First-principles data

CsTlPtCl3Br3 (R3m, #160) by DFT (LDA) (remark: doubtful) → hole mass (harmonic mean over directions) 1.083 m_e
ordered Mg0.625Cd0.375Se (P222, #16) by WC → lowest optical phonon at the zone centre (negative if imaginary) 43.61 cm⁻¹
HfZr (P-6m2), at 1.5 GPa by DFT-PBEsol → lattice constant a 3.155 Å, lattice constant c 5.050 Å, density 10.29 g/cm³, mean distance to the nearest neighbour 3.113 Å, shortest distance from Hf to its first shell of neighbours 3.113 Å, longest distance from Hf to its first shell of neighbours 3.155 Å
LuTlSe2 (R-3m, #166) by HSE03 → calculated band gap 1.25 eV
potassium trifluoromagnesate fluoroperovskite, +1% isotropic strain within the (110) plane by GW (G0W0 from PBE) → calculated smallest direct gap 11.25 eV
beta-lithium aluminide (Fd-3m, #227) by DFT-PBE → density of states within about 0.2 eV of the Fermi level 0.187 states/eV per atom, mean Fermi velocity 5.497 10⁵ m/s
AlB5N5P (Cm, #8) by PBE+D3(BJ) → lattice constant a 13.15 Å, lattice constant b 2.506 Å, density 2.114 g/cm³, mean distance to the nearest neighbour 1.520 Å, β of the conventional cell 123.3 °
ZrSSe, two-dimensional crystal, isotropic in-plane strain of +1.6% by DFT-PBEsol → mean distance to the nearest neighbour 2.602 Å, height between the outermost atoms 2.970 Å, shortest distance from Zr to its first shell of neighbours 2.555 Å, longest distance from Zr to its first shell of neighbours 2.696 Å
IrNiSi2 (Pm, #6) by DFT-r2SCAN → density of states within about 0.4 eV of the Fermi level 0.259 states/eV per atom
berlinite (aluminium orthophosphate) by LAK → calculated band gap 6.25 eV; vs expt.: AlPO4 (phase not stated): optical gap = 8.1 eV
ScGaAl2N4 (Cm) by DFT-HSE06 → calculated band gap 4.37 eV
NbWGe2Si2 (Amm2, #38), with the lattice vectors of VWGe2Si2 by DFT-r2SCAN → density of states within about 0.2 eV of the Fermi level 0.237 states/eV per atom
ZnAl (R-3m, #166) by DFT-r2SCAN → density of states within about 0.2 eV of the Fermi level 0.290 states/eV per atom, mean Fermi velocity 14.97 10⁵ m/s
ordered Ba0.25Sr0.75Pb (Cm, #8) by DFT-PBE → calculated band gap 0.00 eV
W3MoSe6Te2 (Pmm2, #25), shear strain of +3.6% between the [010] and [001] directions by DFT (LDA) → hole mass (harmonic mean over directions) 0.979 m_e
La3Zn (Pm-3m, #221) by DFT-PBEsol → density of states within about 0.2 eV of the Fermi level 1.121 states/eV per atom
Eu2CrMnSb4 (Imm2, #44), with the lattice vectors of Eu2CrMnBi4 by DFT-PBE → largest spin moment on one atom 6.782 μB
MgZn3SSe3 (Pm, #6), +2% (001) biaxial strain, out-of-plane dimension fixed by DFT-r2SCAN → mean distance to the nearest neighbour 2.457 Å, shortest distance from S to its first shell of neighbours 2.386 Å, longest distance from S to its first shell of neighbours 2.504 Å
dolomite-type MgCdC2O6 (R-3), -1.5% biaxial strain in the (0001) plane by DFT-PBE → volume 10.6 Å³/atom; vs expt.: unstrained MgCdC2O6 (R-3): volume = 10.30 Å³/atom (diffraction)
ZrSiO4 (P2) by DFT-r2SCAN (remark: doubtful: it includes the strain energy of another functional's geometry) → formation energy -3.25 eV/atom; vs expt.: ZrSiO4 (phase not stated): formation enthalpy = -2033 kJ/mol (298 K)
barium manganese arsenide (BaMn2As2) (I4/mmm, #139) by CHGNet 0.3.0 (machine-learned potential) → volume 21.6 Å³/atom
CdSn5S6 (Pm, #6), +0.75% isotropic strain within the (010) plane by r2SCAN+rVV10 → mean electron effective mass 0.35 m_e
FeCo3 (Cmmm, #65) by SCAN → formation energy -0.07 eV/atom
Zr2MoN3 (P-3m1, #164), -2% isotropic strain within the (0001) plane by DFT-PBEsol → density of states within about 0.2 eV of the Fermi level 0.452 states/eV per atom, energy relative to the unstrained cell 9.906 meV/atom, mean in-plane stress, positive in tension -7.330 GPa
Sr2HfZrO6 (I4/m, #87) by PW91 → formation energy -3.48 eV/atom
Ge3Si3C (Cm), -2% uniaxial strain along [001] by DFT-PBEsol → calculated band gap 0.00 eV
BaHgF2Cl2 (R-3m, #166) by DFT-PBEsol → lattice constant a 5.172 Å, lattice constant c 19.42 Å, density 4.947 g/cm³, mean distance to the nearest neighbour 2.396 Å
HfZr2TaSe8 (C2/m, #12), shear strain of +1.2% between the [001] and [010] directions by rev-vdW-DF2 → energy relative to the unstrained cell 0.511 meV/atom, shear stress 0.554 GPa
K2Zn6O7 (P42/mnm, #136), -1.6% isotropic strain within the (001) plane by DFT-r2SCAN → mean electron effective mass 0.28 m_e
ordered Ge0.5Si0.5O2 (Pmn21, #31), +1.6% isotropic strain within the (001) plane by DFT-PBEsol → calculated smallest direct gap 2.647 eV
MnFePtPd9 (P3m1) by DFT-PBE (remark: doubtful: it includes the strain energy of another functional's geometry) → formation energy -0.11 eV/atom
MgPbAl4O8 (F-43m) by DFT-PBEsol (remark: without LO-TO splitting) → highest zone-center phonon frequency 802 cm-1